Simulation summary

1. H12 Li1 Na3 O24 Si8 (P1, No. 1): MACE-MPA-0 (machine-learned potential) formation enthalpy -2.21 eV atom⁻¹
2. Cu2 Ni1 Ti1 (P4/nmm, No. 129): HSE06 hybrid DFT (remark: doubtful: it includes the strain energy of another functional's geometry) formation enthalpy -0.16 eV atom⁻¹
3. Ni2AsSe2 (P63/mmc), sheet, 1 layer: DFT-LDA (remark: doubtful: it includes the strain energy of another functional's geometry) formation enthalpy -0.19 eV atom⁻¹
4. Al1 Sc1 Zr2 (P4/mmm, No. 123): SevenNet-0 (machine-learned potential) (remark: doubtful: it relaxed to a cell whose proportions differ from the given one's by over 8%) formation enthalpy -0.30 eV atom⁻¹
5. silicon diselenide (P2₁/c, No. 14): rVV10 formation enthalpy -0.36 eV atom⁻¹; vs experimental value: SiSe2 (Ibam): formation enthalpy = -180 kJ/mol (298 K, thermochemical tables)
6. C4 Ge1 N8 Si1 (P-43m, No. 215): MS0 formation enthalpy 0.08 eV atom⁻¹
7. Nb2 S8 Ta1 W1 (Imm2, No. 44): optPBE-vdW (remark: doubtful: it includes the strain energy of another functional's geometry) formation enthalpy -1.12 eV atom⁻¹
8. As2 Ge3 P1 (C2/m, No. 12): DFT-LDA (remark: doubtful: it includes the strain energy of another functional's geometry) formation enthalpy -0.01 eV atom⁻¹
9. Mo1 W1 (Cmme, No. 67): optB88-vdW (remark: doubtful: it includes the strain energy of another functional's geometry) formation enthalpy 0.00 eV atom⁻¹
10. InSbO3 (R-3), sheet, 1 layer: rev-vdW-DF2 formation enthalpy -1.52 eV atom⁻¹
11. SrRuNiSi2 (I-4m2): HSE06 hybrid DFT (remark: doubtful: it includes the strain energy of another functional's geometry) formation enthalpy -0.67 eV atom⁻¹
12. Bi1 Ga1 Hf2 Ni2 (I-42d, No. 122): r2SCAN meta-GGA formation enthalpy -0.55 eV atom⁻¹
13. C1 S1 V2 (R-3m, No. 166): r2SCAN meta-GGA formation enthalpy -0.82 eV atom⁻¹
14. In3 O8 Sc4 Tl1 (Pm, No. 6): DFT (PBEsol) formation enthalpy -2.36 eV atom⁻¹
15. HfMn2 (P63/mmc): OFR2 (remark: doubtful: it includes the strain energy of another functional's geometry) formation enthalpy -0.27 eV atom⁻¹; vs experimental value: formation enthalpy = -61 kJ/mol (give or take 0.021, by direct synthesis calorimetry)
16. Ge3 La1 Ni1 (I4mm, No. 107): PET-OMat-S (machine-learned potential) formation enthalpy -0.63 eV atom⁻¹
17. Al7 Ni4 Pt3 (P4/mmm, No. 123): r2SCAN meta-GGA formation enthalpy -0.81 eV atom⁻¹
18. CoPd2 (C2/m): HSE06 hybrid DFT (remark: doubtful: it includes the strain energy of another functional's geometry) formation enthalpy -0.25 eV atom⁻¹
19. Ag1 Cs2 Cu1 O4 (Amm2, No. 38): DFT-LDA (remark: doubtful: it includes the strain energy of another functional's geometry) formation enthalpy -0.98 eV atom⁻¹
20. Lu2 O5 Zr1 (Cmcm, No. 63): SevenNet-l3i5 (machine-learned potential) formation enthalpy -3.57 eV atom⁻¹
21. Rh3 Si1 (I4/mcm, No. 140): DFT-LDA (remark: doubtful: it includes the strain energy of another functional's geometry) formation enthalpy -0.50 eV atom⁻¹
22. La3Pd6Zn2Al (P-3m1): HSE06 hybrid DFT (remark: doubtful: it includes the strain energy of another functional's geometry) formation enthalpy -0.86 eV atom⁻¹
23. Mg1 Se2 Si1 Te2 Tl2 (C2, No. 5): AM05 formation enthalpy -0.52 eV atom⁻¹
24. Fe2 Ge1 Sc2 Si3 Zr2 (Cm, No. 8): r2SCAN meta-GGA formation enthalpy -0.70 eV atom⁻¹
25. Al3 Cu12 Li1 (Im-3m, No. 229): DFT (PBEsol) formation enthalpy -0.16 eV atom⁻¹
26. Co2Ni3PtSi6 (Pm): DFT (PBEsol) formation enthalpy -0.58 eV atom⁻¹
27. TiAl (Pmma): r2SCAN meta-GGA formation enthalpy -0.34 eV atom⁻¹; vs experimental value: TiAl (P4/mmm): formation enthalpy = -72.4 kJ/mol (from fcc Al and alpha-Ti)
28. Ba2 Ca1 Fe2 O9 Ru1 (P-3m1, No. 164): r2SCAN+rVV10 formation enthalpy -2.23 eV atom⁻¹
29. Pd1 Te8 Ti1 Zr2 (Pm, No. 6): SevenNet-l3i5 (machine-learned potential) (remark: doubtful: it includes the strain energy of another functional's geometry) formation enthalpy -0.68 eV atom⁻¹
30. Mo3 Pt1 S4 Te4 (R3m, No. 160): r2SCAN meta-GGA formation enthalpy -0.54 eV atom⁻¹
31. TaB2 (I41/amd): N12 (remark: doubtful: it includes the strain energy of another functional's geometry) formation enthalpy -0.82 eV atom⁻¹; vs experimental value: TaB2 (P6/mmm): formation enthalpy = -0.726 eV/atom
32. Sc4ZnN3 (P63/mmc): r2SCAN meta-GGA formation enthalpy -1.69 eV atom⁻¹